{"formula": "InGa4N4Sb", "sg": "R3m, rhombohedral", "xc": "LDA", "volume per atom [Å^3/atom]": 14.9}
{"formula": "Sn", "sg": "Imma, orthorhombic", "xc": "PBEsol", "ρ [g cm⁻³]": 7.343, "mean nearest-neighbour (NN) spacing [Å]": 3.021, "lattice constant a [Å]": 5.655, "lattice parameter b [Å]": 5.993, "c [Å]": 3.168, "⟨dNN⟩ (Sn site, 6-fold coordination) [Å]": 3.087, "experiment": "Sn (white tin, I41/amd): density 7.3 g/cm³ (293 K)"}
{"formula": "Ti3SiO8", "sg": "C2/m, monoclinic", "xc": "PBEsol", "lattice constant a [Å]": 8.937, "lattice parameter b [Å]": 5.782, "c [Å]": 4.507, "ρ [g cm⁻³]": 4.274, "mean nearest-neighbour (NN) spacing [Å]": 1.851, "lattice parameter β (conventional cell) [deg]": 90.15}
{"formula": "Ga3AsSb2", "sg": "Imm2", "xc": "PBEsol", "lattice constant a [Å]": 4.220, "lattice parameter b [Å]": 12.65, "c [Å]": 5.958, "ρ [g cm⁻³]": 5.508, "mean nearest-neighbour (NN) spacing [Å]": 2.521}
{"formula": "CdZn9", "sg": "Amm2, orthorhombic", "case": "2.5 GPa", "xc": "PET-OMat-S (machine-learned potential)", "volume per atom [Å^3/atom]": 15.3}
{"formula": "Co3PdPt2", "sg": "P3m1, trigonal", "xc": "PBEsol", "net spin moment [μ_B/atom]": 1.06}
{"formula": "HfTiSnSiO8", "sg": "Pmmm", "xc": "MACE-MPA-0 (machine-learned potential)", "volume per atom [Å^3/atom]": 11.1}
{"formula": "bulk Janus 3R-MoSSe", "case": "-2% (0001) biaxial strain", "xc": "PBE+D3(BJ)", "CBM effective mass [m_e]": 0.49}
{"formula": "Pb2Cd", "sg": "I4/mmm, tetragonal", "xc": "PBE", "volume per atom [Å^3/atom]": 29.6}
{"formula": "Co4Ag", "sg": "C2, monoclinic", "xc": "PET-OMat-S (machine-learned potential)", "bulk modulus B0 [GPa]": 149}
{"formula": "ScTe2As3Se", "sg": "R3m, rhombohedral", "xc": "PBE+D3(BJ)", "E_form [eV per atom]": -0.25}
{"formula": "PdNi3GeSi3", "sg": "Pm, monoclinic", "xc": "PBEsol", "density of electronic states g(E) within roughly 0.2 eV on either side of the Fermi level [states/eV per atom]": 0.335}
{"formula": "Mn4N", "sg": "Pm-3m", "xc": "PBE", "remark": "doubtful", "net spin moment [μ_B/atom]": 0.31, "experiment": "saturation moment per atom 0.228 μB (powder, 77 K, Faraday balance)"}
{"formula": "Zr2SiGe", "sg": "Pmmm, orthorhombic", "xc": "LDA", "remark": "without LO-TO splitting", "highest optical phonon frequency at Γ [1/cm]": 333}
{"formula": "RbV3Ge2O9", "sg": "P63/mmc", "xc": "r2SCAN", "largest local spin magnetic moment μ_spin [μ_B]": 1.850}
{"formula": "TiSiO4", "sg": "P2, monoclinic", "case": "uniaxial [010] strain of +1.5%", "xc": "r2SCAN", "volume per atom [Å^3/atom]": 15.6}
{"formula": "In3P2Sb", "sg": "C222", "xc": "PBE", "E_form [eV per atom]": -0.16}
{"formula": "TiSSe", "case": "sheet", "xc": "LDA", "remark": "without LO-TO splitting", "highest optical phonon frequency at Γ [1/cm]": 378}
{"formula": "zincblende CdSe", "sg": "F-43m, cubic", "case": "-1.5% (111) biaxial strain", "xc": "PBEsol", "remark": "without LO-TO splitting", "highest optical phonon frequency at Γ [1/cm]": 173, "experiment": "unstrained CdSe (zincblende, F-43m): zone-centre TO phonon 169 cm⁻¹ (300 K)"}
{"formula": "PbSi7C8", "sg": "P3m1, trigonal", "case": "8 GPa", "xc": "MACE-MPA-0+D3(BJ) (machine-learned potential)", "volume per atom [Å^3/atom]": 10.9}
{"formula": "LiCuH2", "sg": "P4/mmm, tetragonal", "xc": "r2SCAN+D3(BJ)", "theoretical band gap [eV]": 0.00}
{"formula": "LiCrOS", "sg": "P3m1, trigonal", "xc": "PBEsol", "remark": "not the ground state", "CBM effective mass [m_e]": 0.75}
{"formula": "wurtzite InP", "xc": "PBE", "volume per atom [Å^3/atom]": 26.4, "experiment": "InP (F-43m): volume 25.27 Å³/atom (diffraction)"}
{"formula": "Ge3Sn", "sg": "C2/m, monoclinic", "xc": "PET-MAD-S 1.6 (machine-learned potential)", "volume per atom [Å^3/atom]": 26.2}
{"formula": "TiMoN", "sg": "F222", "xc": "PBEsol", "volume per atom [Å^3/atom]": 11.7}
{"formula": "MgVF5", "sg": "C2/c, monoclinic", "xc": "PBE+U", "E_form [eV per atom]": -3.47}
{"formula": "ScZrRu3Ni3", "sg": "P-4m2", "case": "+1.6% uniaxial strain along [110]", "xc": "PBEsol", "lattice constant a [Å]": 3.874, "c [Å]": 7.323, "ρ [g cm⁻³]": 9.302, "mean nearest-neighbour (NN) spacing [Å]": 2.646, "minimum distance from Zr to its nearest neighbors [Å]": 2.688, "longest Zr bond length in the first coordination shell [Å]": 2.760}
{"formula": "NaLaTi2Se6", "sg": "Amm2, orthorhombic", "xc": "MACE-MPA-0 (machine-learned potential)", "remark": "without LO-TO splitting", "highest optical phonon frequency at Γ [1/cm]": 229}
{"formula": "Sn2Ge2STe3", "sg": "Cm", "case": "-2% biaxial strain in the (010) plane", "xc": "PBE", "strain energy per atom [meV per atom]": 5.356, "⟨σ∥⟩ (tension positive) [GPa]": -1.513}
{"formula": "SnSi7C8", "sg": "P3m1, trigonal", "xc": "PET-MAD-S 1.6 (machine-learned potential)", "E_form [eV per atom]": -0.12}
{"formula": "Pt2Pd2GeSi3", "sg": "Pm, monoclinic", "case": "uniaxial [010] strain of -0.75%", "xc": "SevenNet-l3i5 (machine-learned potential)", "volume per atom [Å^3/atom]": 15.7}
{"formula": "LaRhGe3", "sg": "I4mm, tetragonal", "case": "+2% (001) biaxial strain, out-of-plane dimension fixed", "xc": "r2SCAN", "mean nearest-neighbour (NN) spacing [Å]": 2.621, "minimum distance from Ge to its nearest neighbors [Å]": 2.427, "longest Ge bond length in the first coordination shell [Å]": 2.775}